Simulation summary

Formula  Symmetry  Method  Remark  Volume [Å³ per atom]  observed
V9Te7Se  P1, #1  MACE-MPA-0 (machine-learned potential)  -  21  -
Ni3TlO6  C2/m, #12  PBEsol  -  13  -
PbHf3  P63/mmc, #194  PBEsol  -  21  -
Pb3SrO4  Pm-3m, #221  r2SCAN  -  18  -
Lu6PS4  Cmcm, #63  HISS  -  20  -
ordered CdS0.4Se0.2Te0.4  Cm, #8  HSE06  -  30  -
LiIn2BiSe2  I-4m2  optB88-vdW  -  31  -
Rb4ICl7  Amm2  MACE-MPA-0 (machine-learned potential)  -  40  -
Co2Fe3Mn2  C2/m, #12  PBEsol  -  11  -
GaNi2La  R-3m, #166  SevenNet-l3i5 (machine-learned potential)  -  18  -
Hg2SO4  P2/c, #13  rev-vdW-DF2  -  17  volume = 16.59 Å³/atom (295 K, diffraction)
SrCaTa2N2O4  Pm  MACE-MPA-0 (machine-learned potential)  -  13  -
WTa5  Cmmm, #65  PET-OMAD-S (machine-learned potential)  -  17  -
MgZn2Al3Sb3Te3  Cm  r2SCAN  -  30  -
Ta4VHfSi4  P4/m, #83  r2SCAN  -  16  -
ordered Sr0.5Ca0.5TiO3  I-42m, #121  PBEsol  -  11  -
Co3W  Pmmn, #59  EAM (force field)  doubtful: it relaxed to a cell whose proportions differ from the given one's by over 8%  12  Co3W (P63/mmc): volume = 11.69 Å³/atom (diffraction)
Nb4Rh  R-3m  r2SCAN  -  17  -
SnAg  I4/m, #87  r2SCAN+D3(BJ)-ATM  -  22  -
ordered VSe0.25S0.75  Pm, #6  PBEsol  -  14  -
Zn2GeO4  R-3, #148  rigid-ion Morse (force field)  -  13  volume = 13.41 Å³/atom (diffraction)
CdPb4TeS4  Immm, #71  r2SCAN  -  27  -
InCuAgHf  F-43m, #216  PET-OMAD-S (machine-learned potential)  -  17  -
RhAsTe  P213, #198  BEEF-vdW  -  21  -